DFT results

Task: estimate the rVV10 result for ordered Mo₀.₅W₀.₅Te₂ in P6̄m2.
Answer: volumetric mass density 8.173 g/cm³, mean nearest-neighbour distance 2.772 Å, unit-cell parameter a 3.605 Å, lattice parameter c 14.27 Å and ⟨d_NN⟩ (W site, 6-fold coordination) 2.774 Å

Task: estimate the SevenNet-l3i5 (machine-learned potential) result for Nb₂TaCO₂ in Cm.
Answer: minimum optical phonon frequency ω_min at the Γ point (imaginary modes negative) 121.8 cm-1

Q: What does PBEsol give for ordered Cd₀.₅Hg₀.₅S in P4̄m2 (+2% [110] uniaxial strain) (remark: without LO-TO splitting)?
A: The maximum zone-center phonon frequency (no LO-TO splitting) is 276 cm-1.

Task: estimate the MACE-MPA-0 (machine-learned potential) result for AlLaSc₂O₆ in R3.
Answer: elastic stiffness coefficient c44 53.35 GPa, ν_H 0.318, longitudinal sound speed in the polycrystalline material 6.931 km/s, aggregate shear-wave velocity V_S 3.582 km/s and Debye temperature (elastic) 518.0 K

Q: What does PBE give for GaInO₃ in Cm?
A: The reciprocal of the direction-averaged inverse hole effective mass is 1.960 mₑ.

Task: estimate the PET-OMat-S (machine-learned potential) result for Sn3Ge3N8 in Pm (-1.5% biaxial strain in the (001) plane).
Answer: strain energy 3.399 meV per atom and ⟨σ_∥⟩ (tension positive) -2.517 GPa

Task: estimate the PBEsol result for rocksalt lanthanum nitride.
Answer: ΔH_f -1.62 eV atom⁻¹
In experiments on LaN (Fm-3m), the formation enthalpy is -72 kcal/mol (298 K).

Task: estimate the PBE+U result for ZnCdMg₂O₄ in P3m1 (P = 6 GPa) (remark: doubtful).
Answer: ε(0) 7.7

Task: estimate the PBEsol result for PdCo in P6̄m2 (+1.5% [0001] uniaxial strain).
Answer: minimum optical phonon frequency ω_min at the Γ point (imaginary modes negative) 133.2 cm-1

Q: What does r²SCAN+D3(BJ)+SOC give for zinc telluride?
A: The cell volume per atom is 28.1 Å³ per atom.
In experiments on it, the volume is 28.22 Å³/atom (diffraction).

Q: What does GLLB-SC give for TaCuS₃ in Pnma (-2.25% [001] uniaxial strain)?
A: The electron effective mass m* is 0.95 mₑ.

Q: What does HSE06@PBE give for ordered InSe₀.₅S₀.₅ in P6₃mc (P = 2 GPa)?
A: The calculated E_gap is 1.34 eV.

Task: estimate the vdW-DF-cx result for Zn₂CuNi in Pmmm.
Answer: minimum optical phonon frequency ω_min at the Γ point (imaginary modes negative) 151.6 cm-1

Task: estimate the PBEsol result for SnGe2Si7 in R3m.
Answer: ΔH_f 0.07 eV atom⁻¹

Task: estimate the r²SCAN result for Co₂Ti₂GeSi in P6̄ (+1.5% [0001] uniaxial strain).
Answer: mean ε_trans -0.468 %

Task: estimate the PBEsol result for Re₂SeMoO₁₂ in P4mm.
Answer: minimum optical phonon frequency ω_min at the Γ point (imaginary modes negative) -212.4 cm-1

Q: What does LDA give for CrWB2 in Amm2 (+2.4% biaxial strain in the (100) plane, other dimensions held)?
A: The DOS near E_F (about ±0.2 eV) is 0.645 states/eV per atom, the average Fermi velocity is 3.832 10⁵ m/s, the strain energy is 25.53 meV per atom and the ⟨σ_∥⟩ (tension positive) is 17.65 GPa.

Task: estimate the PBE+D3 result for Ba2Ag2PAs in P-6m2 (remark: doubtful: the gap is so narrow that the bands may be crossed or inverted).
Answer: calculated minimum direct energy gap 0.026 eV

Q: What does PBE give for a sheet of Ge2TeSe (+1% uniaxial strain along a shortest lattice vector)?
A: The ionization energy is 4.45 eV.

Task: estimate the PBE+U result for Sn₂FeK₂O₆ in C222₁.
Answer: cell volume per atom 19.7 Å³ per atom

Q: What does HSE06@PBE give for ordered Ge₀.₅Si₀.₅O₂ in C2 ((001)-plane biaxial strain: +1.5%)?
A: The calculated E_gap is 6.13 eV.

Task: estimate the PBEsol result for GaNiV₂N in P4/mmm (at the lattice parameters of Mn₂NiGaN).
Answer: mean nearest-neighbour distance 2.021 Å and ⟨d_NN⟩ (V site, 2-fold coordination) 1.857 Å

Q: What does CHGNet 0.3.0 (machine-learned potential) give for λ-manganese dioxide (remark: not the ground state)?
A: The VRH shear modulus G is 38.79 GPa, the Hill-averaged Young's modulus is 97.22 GPa, the elastic stiffness coefficient c11 is 101.1 GPa, the elastic stiffness coefficient c12 is 47.96 GPa, the elastic stiffness coefficient c44 is 49.96 GPa and the ν_H is 0.253.

Q: What does revTPSS give for ZrHfGe₂O₈ in I4̄ ((001)-plane biaxial strain: +1.6%) (remark: doubtful)?
A: The reciprocal of the direction-averaged inverse hole effective mass is 1.173 mₑ.